crystal  space group  system  observed  theory  remark  result
Al2IrLi  Fm-3m  -  -  PET-OMAD-S (machine-learned potential)  -  G_Hill 54.99 GPa; Young's modulus (Voigt–Reuss–Hill average) 144.7 GPa; c11 158.8 GPa; c12 116.5 GPa; c44 102.1 GPa; Poisson's ratio (Voigt–Reuss–Hill average) 0.315
NbSi4W  P4/mmm  lattice fixed to that of VWSi4  -  DFT (PBEsol)  -  e-ph resistivity at 300 K (I ∥ ab) 10.00 micro-ohm cm; c-axis electron-phonon resistivity at 300 K 28.59 micro-ohm cm; electron-phonon coupling constant λ 0.173; electronic mean free path ℓ at 300 K 16.82 nm
CrB-type CaSi  -  -  volume = 24.22 Å³/atom (diffraction)  PBE+D3(BJ)  -  mean atomic volume 23 A^3/atom
OZn  -  +2.25% strain applied along the [0001] axis  unstrained OZn (P63mc): highest zone-centre phonon = 551.7 cm⁻¹ (single crystal, 10 K, inelastic neutron scattering)  Tersoff (force field)  without LO-TO splitting  highest-frequency Γ mode without LO–TO splitting 655 cm-1
Mg3ZnO4  Pm-3m  -3% biaxial strain in the (001) plane  -  DFT (PBE)  -  electron effective mass m* 0.28 m_e
Cl4Cs3K  Pm-3m  -  -  DFT (PBEsol)  -  mean atomic volume 39 A^3/atom
AuY  Pm-3m  lattice fixed to that of MgY  -  DFT (PBEsol)  -  density of electronic states g(E) within roughly 0.2 eV on either side of the Fermi level 0.633 states/eV per atom; ⟨vF⟩ 5.798 10⁵ m/s; directionally averaged bare plasma frequency 4.850 eV; orientationally averaged ρλ figure of merit 13.61 10⁻¹⁶ Ω m²
antifluorite K2Se  Fm-3m  -  volume = 37.69 Å³/atom (diffraction)  PBE+D3(BJ)  -  mean atomic volume 37 A^3/atom
Cs3H4K  Pm-3m  -  -  DFT-LDA  -  birefringence (ne − no) 0.000
hexagonal B2Mg  -  -  -  PET-OMAD-S (machine-learned potential)  without LO-TO splitting  highest-frequency Γ mode without LO–TO splitting 748 cm-1
RbLaO2  R-3m  -  volume = 19.82 Å³/atom (diffraction)  PET-OMAD-S (machine-learned potential)  -  mean atomic volume 19 A^3/atom
CaGe2  I4/mmm  -  -  r2SCAN meta-GGA  -  density of electronic states g(E) within roughly 0.2 eV on either side of the Fermi level 0.446 states/eV per atom; ⟨vF⟩ 5.932 10⁵ m/s
fcc Ca  Fm-3m  biaxially strained by -1.5% in the (001) plane  -  r2SCAN meta-GGA  -  density of electronic states g(E) within roughly 0.2 eV on either side of the Fermi level 1.173 states/eV per atom; ⟨vF⟩ 4.555 10⁵ m/s; directionally averaged bare plasma frequency 4.584 eV; Drude plasma frequency for light polarized in the basal plane 4.613 eV; intraband plasma energy for polarisation parallel to the c axis 4.527 eV; orientationally averaged ρλ figure of merit 12.80 10⁻¹⁶ Ω m²
B2 MoW  -  -  -  r2SCAN meta-GGA  -  mean atomic volume 16 A^3/atom
NaPZn  F-43m  -  -  DFT (PBEsol)  -  electron effective mass m* 0.06 m_e
ZnTe  F-43m  +1% biaxial strain in the (001) plane  unstrained ZnTe (F-43m): volume = 28.22 Å³/atom (diffraction)  Stillinger-Weber (force field)  -  mean atomic volume 29 A^3/atom
Bi2CaMg2  P-3m1  -  volume = 29.57 Å³/atom (173 K, diffraction)  DFT-LDA  -  mean atomic volume 28 A^3/atom
CuMo2Ru  P4mm  -  -  DFT (PBEsol)  -  θD from the mean sound velocity 340.9 K
Al2PSb  P3m1  at p = 0.5 GPa  -  DFT (PBEsol)  -  a 4.084 angstrom; lattice parameter c 6.757 angstrom; crystal density 3.516 g/cm^3; average nearest-neighbour interatomic distance 2.446 angstrom; shortest Al–X distance (X in the first shell) 2.374 angstrom; first-shell Al bond distance (max.) 2.657 angstrom
tetragonal GeO2  -  -  band gap = 4.68 eV (rutile, 10 K, optical absorption)  HSE06@PBE  -  theoretical band-gap energy 3.4 eV
CuAu-ordered Ga2AsP  P-4m2  -  -  DFT (PBEsol)  -  crystal density 4.769 g/cm^3; average nearest-neighbour interatomic distance 2.389 angstrom; a 3.923 angstrom; lattice parameter c 5.550 angstrom; avg. NN distance at the P site (4 neighbors) 2.374 angstrom
N2TaTi  P-6m2  -  -  DFT (PBEsol)  -  crystal density 10.77 g/cm^3; average nearest-neighbour interatomic distance 2.146 angstrom; a 2.935 angstrom; lattice parameter c 5.306 angstrom; avg. NN distance at the Ti site (6 neighbors) 2.141 angstrom
CNRuTi  P3m1  -  -  AM05  doubtful: it includes the strain energy of another functional's geometry  E_form -0.3 eV atom⁻¹
alpha-Sn  Fd-3m  at 2 GPa  Sn (α (diamond cubic), Fd-3m) at ambient pressure: bulk modulus = 42.6 GPa  DFT (PBEsol)  -  bulk modulus B 51 GPa
L12 HfRh3  -  -  volume = 14.96 Å³/atom (diffraction)  DFT (PBEsol)  -  mean atomic volume 15 A^3/atom
Mo2PSb  P-6m2  lattice fixed to that of Mo2AsP  -  DFT (PBEsol)  -  average nearest-neighbour interatomic distance 2.431 angstrom; avg. NN distance at the Sb site (6 neighbors) 2.609 angstrom
Na3Se4V  I-43m  -  -  DFT-LDA  doubtful: it includes the strain energy of another functional's geometry  E_form -0.9 eV atom⁻¹
AlN  -  biaxially strained by +1% in the (10-10) plane  -  MEAM (force field)  -  energy relative to the unstrained structure 1.954 meV per atom; avg. in-plane stress (+ = tension) 2.972 GPa
L12 Pt3Sc  -  -  -  optB88-vdW  -  density of electronic states g(E) within roughly 0.2 eV on either side of the Fermi level 0.707 states/eV per atom
CdHgSe2  P-4m2  -  -  DFT (PBEsol)  -  crystal density 6.827 g/cm^3; average nearest-neighbour interatomic distance 2.645 angstrom; a 4.333 angstrom; lattice parameter c 6.102 angstrom; avg. NN distance at the Se site (4 neighbors) 2.650 angstrom
Al3Pt2  P-3m1  -  -  DFT (PBEsol)  -  density of electronic states g(E) within roughly 0.2 eV on either side of the Fermi level 0.173 states/eV per atom; directionally averaged bare plasma frequency 5.434 eV; Drude plasma frequency for light polarized in the basal plane 5.933 eV; intraband plasma energy for polarisation parallel to the c axis 4.266 eV; orientationally averaged ρλ figure of merit 17.11 10⁻¹⁶ Ω m²; basal-plane resistivity scaling figure of merit (ρ0λ) 14.34 10⁻¹⁶ Ω m²
SiTa2  I4/mcm  -  -  DFT (PBEsol)  -  bulk modulus B 229 GPa